Within TM, ilmenite NiTiO3 (R-3) (remark: doubtful: it includes the strain energy of another functional's geometry) is found to have an energy of formation of -2.23 eV/atom. In experiments on it, the formation enthalpy is -1202 kJ/mol (298 K, Kubaschewski's thermochemical tables).
Within PBEsol+SOC, O2Pu (I41/amd) is found to have a largest spin moment on one atom of 3.807 μB and a largest orbital moment on one atom, in size of 2.398 μB.
O6RaSb2 (P-31m) was studied in DFT (r2SCAN), where its volume equals 16.4 Å³/atom.
Within DFT-PBEsol, stannite CdCu2SnTe4 (ε_biax = +2.4% in the (110) plane) is found to have a volume of 30.2 Å³/atom.
Within DFT (r2SCAN), Co5CuAl4 (P4/mmm) is found to have a bulk modulus of 152 GPa.
Within hybrid DFT (HSE06), BaGe2 (P6/mmm) (remark: doubtful: it includes the strain energy of another functional's geometry) is found to have an energy of formation of -0.46 eV/atom.
Within hybrid DFT (HSE06), Mo2Si4TaTi (Pmm2) (+2.4% biaxial strain parallel to (100), zero out-of-plane strain) is found to have a computed band gap of 0.00 eV.
Within WC, Al4Co3Cu (P4/mmm) (remark: doubtful: it includes the strain energy of another functional's geometry) is found to have an energy of formation of -0.52 eV/atom.